Simulation summary

Q: What does r2SCAN give for Mg4HfTa7N12 [P-31m]?
A: The shear modulus μ is 214 GPa and the Young's modulus (Y) is 513 GPa.

Q: What does r2SCAN+rVV10 give for Ca2YW2O8(AsO4) [I41/a]?
A: The shear modulus μ is 46 GPa and the Young's modulus (Y) is 122 GPa.

Task: estimate the r2SCAN result for Ra3Ta4O12 [Im-3m].
Answer: shear modulus μ 121 GPa and Young's modulus (Y) 302 GPa

Q: What does r2SCAN give for Nb10C7 [C2/m]?
A: The shear modulus μ is 138 GPa and the Young's modulus (Y) is 346 GPa.

Task: estimate the r2SCAN result for Sc4Pd3In [Im-3m].
Answer: shear modulus μ 39 GPa and Young's modulus (Y) 104 GPa

Task: estimate the r2SCAN result for A15 Mo3Si [Pm-3n].
Answer: shear modulus μ 141 GPa and Young's modulus (Y) 360 GPa
In experiments on Mo3Si (Pm-3n), the Young's modulus is 304.11 GPa.

Q: What does r2SCAN give for Ce3FeC3 [Cmcm]?
A: The shear modulus μ is 56 GPa and the Young's modulus (Y) is 143 GPa.

Task: estimate the r2SCAN result for Ag9Si2O8(NO3) [P1].
Answer: shear modulus μ 14 GPa and Young's modulus (Y) 39 GPa

Q: What does r2SCAN give for Pr12Ni6In [Im-3]?
A: The shear modulus μ is 19 GPa and the Young's modulus (Y) is 49 GPa.

Q: What does r2SCAN+rVV10 give for B27 titanium monosilicide?
A: The shear modulus μ is 108 GPa and the Young's modulus (Y) is 264 GPa.
As measured, it has a Young's modulus of 264 GPa (polycrystal, nanoindentation at 50 mN).

Q: What does r2SCAN give for ZrCu7Al5 [Imm2]?
A: The shear modulus μ is 86 GPa and the Young's modulus (Y) is 214 GPa.

Q: What does r2SCAN give for TlSc11Al12N24 [Pm]?
A: The shear modulus μ is 63 GPa and the Young's modulus (Y) is 168 GPa.

Q: What does r2SCAN give for holmium aluminate perovskite?
A: The shear modulus μ is 128 GPa and the Young's modulus (Y) is 321 GPa.

Task: estimate the r2SCAN result for tristrontium magnesium disilicate [C2/c].
Answer: shear modulus μ 65 GPa and Young's modulus (Y) 163 GPa

Q: What does r2SCAN give for Ca2Rh12Sb7 [P-6]?
A: The shear modulus μ is 37 GPa and the Young's modulus (Y) is 103 GPa.

Task: estimate the r2SCAN+rVV10 result for LiTeBr4 [P-1].
Answer: shear modulus μ 7 GPa and Young's modulus (Y) 17 GPa